Within PBEsol, Sr2ZrTiO6 [I4/m] (compare: mixture) is found to have a volume in PBEsol of 12.71 Å³ per atom and a formation energy in PBEsol of -3.302 eV per atom.

Within PBEsol, Sr3Sc2Si3O12 [Ia-3d] (compare: mixture) is found to have a volume in PBEsol of 12.23 Å³ per atom and a formation energy in PBEsol of -3.227 eV per atom.

alpha-MoB (compare: elements) was studied in PBEsol, where its volume in PBEsol equals 10.16 Å³ per atom and its formation energy in PBEsol equals -0.567 eV per atom. Measurements on MoB (I41/amd) find a volume of 10.23 Å³/atom (diffraction) and a formation enthalpy of -103.9 kJ/mol, or -0.5384 eV/atom (powder, 298 K).

TlPb2CmTe4 [I4/mmm] (compare: mixture) was studied in PBEsol, where its volume in PBEsol equals 33.30 Å³ per atom, its formation energy in PBEsol equals -0.601 eV per atom and its largest moment on an atom in PBEsol equals 6.70 μB.

Li2AuCl3 [R-3m] (compare: mixture) was studied in PBEsol, where its volume in PBEsol equals 19.14 Å³ per atom and its formation energy in PBEsol equals -1.301 eV per atom.

Cu2O [Pn-3m] (compare: mixture) was studied in PBEsol, where its volume in PBEsol equals 12.55 Å³ per atom and its formation energy in PBEsol equals -0.380 eV per atom. Experiment gives it a volume of 12.96 Å³/atom (diffraction) and a formation enthalpy of -168.6 kJ/mol (cuprite, 298 K).

PmSmN2 [R-3m] (compare: mixture) was studied in PBEsol (remark: 4f levels left out), where its volume in PBEsol equals 15.96 Å³ per atom and its formation energy in PBEsol equals -1.555 eV per atom.

Within PBEsol, Hf9Se [P-6m2] (compare: mixture) is found to have a volume in PBEsol of 21.24 Å³ per atom and a formation energy in PBEsol of -0.220 eV per atom.